Computed values

Within RS-DDH, MgTe (P42/mnm) (+1% uniaxial strain along [100]) is found to have a theoretical smallest direct gap of 3.587 eV and a median energy of the optical transitions of 6.165 eV. When unstrained MgTe (zincblende, F-43m) is measured, the band gap is 3.4 eV (direct, low temperature).
Within HSE06, beta-BeO (+1% (100) biaxial strain) is found to have a theoretical smallest direct gap of 9.073 eV, a hole mass (harmonic mean over directions) of 1.150 m_e, a median energy of the optical transitions of 16.35 eV, an energy relative to the unstrained cell of 1.821 meV/atom and a mean in-plane stress, positive in tension of 4.361 GPa. Experiment gives unstrained BeO (wurtzite, P63mc) a band gap of 10.6 eV.
KLaO2 (P63/mmc, hexagonal) (under an applied pressure of 10 GPa) was studied in HSE06, where its theoretical smallest direct gap equals 5.185 eV, its shear modulus (Hill average) equals 46.83 GPa, its Young's modulus (Hill average) equals 123.4 GPa, its elastic constant C11 equals 216.4 GPa, its elastic constant C12 equals 98.30 GPa and its elastic constant C13 equals 68.88 GPa.
K2LiAgPbO4 (Cm, monoclinic) (at the lattice parameters of K2NaLiPbO4) was studied in HSE06, where its theoretical smallest direct gap equals 1.597 eV.
zinc-blende ZnPo was studied in HSE06, where its theoretical smallest direct gap equals 0.413 eV.
Within PBE0, Ga3Al2P4As (R3m, rhombohedral) is found to have a theoretical smallest direct gap of 3.081 eV.
Within HSE06+D3, ScAl3S4F4 (P3m1) is found to have a theoretical smallest direct gap of 4.785 eV, a shear modulus (Hill average) of 12.38 GPa, a Young's modulus (Hill average) of 32.01 GPa, an elastic constant C11 of 75.17 GPa, an elastic constant C12 of 29.41 GPa and an elastic constant C13 of 17.26 GPa.
Within HSE06, PbBe2ZnSe4 (Pm, monoclinic) is found to have a theoretical smallest direct gap of 1.865 eV.
Within evGW0@r2SCAN, NaLiWO4 (I-4, tetragonal) is found to have a theoretical smallest direct gap of 7.995 eV.
CdIn2SiO6 (R3, rhombohedral) ([0001] axis strained by +4.5%, remaining dimensions unchanged) was studied in HSE06, where its theoretical smallest direct gap equals 2.680 eV.
pyrite-type SiN2 (ε_[001] = +1.2%, uniaxial) was studied in HSE06, where its theoretical smallest direct gap equals 7.339 eV, its energy relative to the unstrained cell equals 2.273 meV/atom and its uniaxial stress, positive in tension equals 8.700 GPa.
MgIn2SnO6 (P-3m1) was studied in TASK, where its theoretical smallest direct gap equals 1.357 eV.